Rb2MnTe2 (rubidium manganese telluride) (space group Ibam, orthorhombic); DFT-r2SCAN; V/N 39.9 Å^3/atom [experiment: volume 39.08 Å³/atom (diffraction)]
Li3Ni2Si2 (lithium nickel silicide) (space group R-3m, rhombohedral), non-spin-polarized; DFT-r2SCAN; V/N 13.3 Å^3/atom